First-principles data

Within DFT-PBE, WO2 in P21/c (on the lattice of ZrO2) is found to have an avg. NN distance rNN of 2.094 Å and a mean bond length between the W site and its 7 nearest neighbours of 2.169 Å.
Within PET-OMat-S (machine-learned potential), Al3PAsSb in #156 is found to have a C44 of 31.00 GPa, a VRH Poisson's ratio of 0.266, an empirically estimated Vickers hardness of 5.196 GPa, a longitudinal sound speed in the polycrystalline material of 5.585 km/s, a transverse sound velocity vt of the polycrystalline aggregate of 3.153 km/s and a θD^el of 358.7 K.
Within MACE-MPA-0 (machine-learned potential), 9R-BaGeO3 in #166 is found to have a wavenumber of the lowest-lying optical phonon at the Brillouin zone centre (negative if imaginary) of 70.38 1/cm.
Within vdW-DF-cx, gamma TiAl (pressure: 6 GPa) is found to have a basal-plane ρλ of 7.810 10⁻¹⁶ Ω m² and a c-axis resistivity–mean free path product of 9.953 10⁻¹⁶ Ω m².
Within MACE-MPA-0+D3(BJ) (machine-learned potential), TlPbI3 (thallium lead iodide) in #221 is found to have an atomic volume of 47.7 Å3/atom. As measured, TlPbI3 (Cmcm) has a volume of 40.81 Å³/atom (diffraction).
Within DFT-PBEsol, CsCl-type MgLu is found to have a crystallographic density Dx of 6.649 g/cc, an avg. NN distance rNN of 3.186 Å, a lattice parameter a of 3.678 Å and a mean bond length between the Lu site and its 8 nearest neighbours of 3.186 Å. As measured, MgLu (Pm-3m) has a = 3.727 Å (CsCl type, 298 K).
Sr2SbTaO6 in #87 was studied in DFT-PBE, where its atomic volume equals 14.7 Å3/atom.
thortveitite-type Mg2As2O7 in C2/m (-2% biaxial strain in the (001) plane) was studied in DFT-PBE, where its lattice parameter a equals 6.482 Å, its lattice constant b equals 8.502 Å, its c-axis length equals 4.909 Å, its crystallographic density Dx equals 3.899 g/cc, its avg. NN distance rNN equals 1.772 Å and its d_min(Mg–first shell) equals 2.048 Å. Experiment gives Mg2As2O7 (C2/m) a = 6.567, b = 8.524, c = 4.739 Å (X-ray diffraction, on the paper's own axes). Experiment gives unstrained Mg2As2O7 (thortveitite type, C2/m) a density of 4.004 g/cm³ (X-ray density).